Computed values

r2SCAN gives PScZr (No. 129) a volume of 19.0 Å³/atom.
SevenNet-0 (machine-learned potential) predicts that LaO6Sr2Ta (No. 12) has a bulk modulus of 120 GPa.
PBEsol predicts that rhombohedral tricalcium silicate (No. 160) has a volume of 13.5 Å³/atom. In the lab, Ca3SiO5 (R3m) shows a volume of 13.10 Å³/atom (diffraction).
MACE-MPA-0 (machine-learned potential) predicts that La2O2S3Sr2 (No. 12) has a formation energy of -2.61 eV/atom.
r2SCAN gives ordered Si0.5Ge0.25Sn0.25 (No. 160) (under biaxial strain of +2.4% in the (0001) plane) a volume of 25.1 Å³/atom.
r2SCAN+rVV10+SOC gives As2GeTe4 (No. 166) (under biaxial strain of +1.2% in the (0001) plane) a volume of 28.1 Å³/atom.
HISS predicts that kusachiite (copper bismuthate) (remark: not the ground state) has a calculated band gap of 3.38 eV. In experiments on it, the band gap is 1.7 eV.
HSE06 gives LiTaIrAl (F-43m) an electron effective mass of 0.35 m_e.
r2SCAN predicts that Rb2CaCl2I2 (I4/mmm) (at 4.5 GPa) has a volume of 32.3 Å³/atom.
PBEsol predicts that BaSrCuZn (R3m) (on the lattice of BaSrPtZn) (remark: doubtful) has a mean Fermi velocity of 3.929 10⁵ m/s.
MACE-MPA-0 (machine-learned potential) gives Cu2Sb-type AlGeMn (No. 129) a volume of 14.7 Å³/atom. As measured, it has a volume of 15.15 Å³/atom (diffraction).
PBEsol predicts that ordered Al0.75In0.25Te (No. 121) (remark: doubtful: the cell and its end members may not have kept one structure) has an energy of mixing from InTe and AlTe in the I4/mcm structure of 83.06 meV/atom.
HSE06 predicts that CdHg2S4Zn (No. 8) has a lattice constant a of 13.59 Å, a lattice constant b of 4.080 Å, a lattice constant c of 7.089 Å, a density of 6.064 g/cm³, a mean distance to the nearest neighbour of 2.452 Å and a β of the conventional cell of 99.81 °.
r2SCAN predicts that Hg2Mg2SeTe3 (No. 42) has an electron effective mass of 0.10 m_e.
rev-vdW-DF2 gives Mo4Pt3Rh (No. 35) a calculated band gap of 0.00 eV.
r2SCAN predicts that Cu2HfTe3 (No. 11) has an electron effective mass of 0.43 m_e.
v2-sregTM gives BeBi2Cs4 (No. 166) an electron effective mass of 0.27 m_e.
HSE06 predicts that C3Si2Ta (No. 156) (-1% axial strain in the [0001] direction) has a calculated band gap of 0.00 eV.
r2SCAN gives ordered Sn0.25Si0.75 (No. 164) (at a pressure of 3 GPa) a change in volume of -3.549 %.
PBEsol predicts that strontium scandate (SrSc2O4) (No. 40) (under biaxial strain of +1% in the (010) plane) has an energy relative to the unstrained cell of 1.003 meV/atom and a mean in-plane stress, positive in tension of 0.962 GPa.
SOGGA predicts that ordered Sn0.25Ge0.75O2 (No. 148) (remark: doubtful: the cell and its end members may not have kept one structure) has an energy of mixing from SnO2 and GeO2 in the Pa-3 structure of -12.73 meV/atom.
MVS predicts that delta-Al3Pd2 (under biaxial strain of -1% in the (11-20) plane) has a density of states within about 0.2 eV of the Fermi level of 0.219 states/eV per atom.
r2SCAN+rVV10 gives Au4GaMg4Sn3 (No. 215) (remark: doubtful: it includes the strain energy of another functional's geometry) a formation energy of -0.46 eV/atom.
r2SCAN-L gives AuIn2Pd (No. 164) (under biaxial strain of -3% in the (0001) plane) a volume of 21.4 Å³/atom.